First-principles data

r2SCAN predicts that ordered In0.2Al0.6Ga0.2P0.2As0.8 (space group Cm) has an atomic volume of 23.4 A^3/atom.

Experiment gives HfGeO4 (I41/a) a volume of 10.34 Å³/atom (diffraction). PET-OMat-S (machine-learned potential) predicts that HfGeO4 (space group P21212) has an atomic volume of 11.0 A^3/atom.

SevenNet-l3i5 (machine-learned potential) gives TiWSi (space group I4mm) a formation enthalpy of -0.45 eV atom⁻¹.

revPBE0 gives lanthanum mononitride (space group P6_3/mmc) a calculated minimum direct band gap of 2.046 eV.

HSE06 predicts that ordered In0.25Al0.5Ga0.25As0.5Sb0.5 (space group Pm) (+1.5% (010) biaxial strain) has a calculated bandgap of 0.61 eV.

Experiment gives NbSe2 (P-6m2) a volume of 22.24 Å³/atom (diffraction). rVV10 gives 1T-niobium(IV) selenide (space group P-3m1) an atomic volume of 22.7 A^3/atom.

HSE06 predicts that Sc3Al3P2O6 (space group C2/m) has a calculated bandgap of 2.27 eV.

PBEsol+D3(BJ) gives CsBiS2 (space group R3m) an electron band mass of 0.22 m₀.

r2SCAN gives BaLaZn2Sb2 (space group P-3m1) an atomic volume of 28.6 A^3/atom.

SevenNet-l3i5 (machine-learned potential) gives CuGaGe2O6 (space group R3) (lattice fixed to that of CuGaSn2O6) (remark: without LO-TO splitting) an ω_max(Γ) of 536 cm^-1.

MACE-MPA-0 (machine-learned potential) gives Sc2CuGa3 (space group P3m1) an atomic volume of 17.5 A^3/atom.

r²SCAN+rVV10 predicts that Cd3ZnTe4 (space group Pmm2) has an electron band mass of 0.10 m₀.